DFT results

Co2HfSi2 (I4/mmm) (+3% biaxial strain parallel to (100)) was studied in r2SCAN meta-GGA, where its phonon-limited resistivity at 300 K equals 14.1 μΩ cm.

Within DFT (PBEsol), MgPt2In (I4/mmm) is found to have a phonon-limited resistivity at 300 K of 4.1 μΩ cm.

Within r2SCAN meta-GGA, divanadium hydride (C222) is found to have a phonon-limited resistivity at 300 K of 17.9 μΩ cm.

Within DFT (PBEsol), NbIn2 (P4/mmm) is found to have a phonon-limited resistivity at 300 K of 19.2 μΩ cm.

Within r2SCAN meta-GGA, LaScAsTe (R3m) is found to have a phonon-limited resistivity at 300 K of 67.1 μΩ cm.

bcc potassium (-1% biaxial strain parallel to (001)) was studied in r2SCAN meta-GGA, where its phonon-limited resistivity at 300 K equals 3.5 μΩ cm. As measured, unstrained K (Im-3m) has a resistivity of 7 μΩ cm (273 K).

Within DFT (PBEsol), Sc6Ga2O (Fm-3m) is found to have a phonon-limited resistivity at 300 K of 58.6 μΩ cm.

Ti2GaN (R3m) was studied in r2SCAN meta-GGA, where its phonon-limited resistivity at 300 K equals 23.3 μΩ cm.

Within r2SCAN meta-GGA, Nb4CN (C2/m) is found to have a phonon-limited resistivity at 300 K of 21.2 μΩ cm.

Within DFT (PBEsol), Zr2InAl (I-4m2) is found to have a phonon-limited resistivity at 300 K of 46.2 μΩ cm.

Within r2SCAN meta-GGA, AlB2-type vanadium diboride (P6/mmm) is found to have a phonon-limited resistivity at 300 K of 8.0 μΩ cm. Experiment gives it a resistivity of 13 μΩ cm (295 K, handbook value).

Mo4AuC2As (P-6m2) (fixed Ta4AuC2As cell) was studied in DFT (PBEsol) (remark: doubtful), where its phonon-limited resistivity at 300 K equals 105.0 μΩ cm.

HfZrCO (R3m) was studied in DFT (PBEsol) (remark: doubtful), where its phonon-limited resistivity at 300 K equals 35.2 μΩ cm.

CaLuGaSi (Amm2) (on the lattice of CaLaGaSi) was studied in DFT (PBEsol), where its phonon-limited resistivity at 300 K equals 63.6 μΩ cm.

Within r2SCAN meta-GGA, NbTiPd2Cu2Al2 (P-4m2) is found to have a phonon-limited resistivity at 300 K of 44.8 μΩ cm.

Y2Zr2GeSi (P4mm) was studied in DFT (PBEsol), where its phonon-limited resistivity at 300 K equals 56.6 μΩ cm.